AuSe4Sn5 (I4/m) / r2SCAN+rVV10 / incompressibility 58 GPa
AlSc5 (Cmcm) / r2SCAN / incompressibility 63 GPa
AgCs3Te2 (R-3c) / r2SCAN+rVV10 / incompressibility 13 GPa
RhRuZr2 (Fm-3m) / r2SCAN / incompressibility 184 GPa
OSc4Zr (C2/c) / r2SCAN / incompressibility 85 GPa
FeLiO8Si3 (P-1) / r2SCAN+U / incompressibility 65 GPa
OsRh48W23 (Pm) / r2SCAN / incompressibility 312 GPa
In2OY4 (I4/mmm) / r2SCAN+rVV10 / incompressibility 73 GPa
Zn2TiO4 (P4322) / r2SCAN+rVV10 / incompressibility 184 GPa [observed: Zn2TiO4 (alloy, Fd-3m): bulk modulus = 162 GPa (synchrotron XRD in a diamond-anvil cell)]
SrYPd2 (Amm2) / r2SCAN / incompressibility 54 GPa
rock salt HoP / r2SCAN+rVV10 / incompressibility 96 GPa
Bi3I2O4Rb (Amm2) / r2SCAN / incompressibility 36 GPa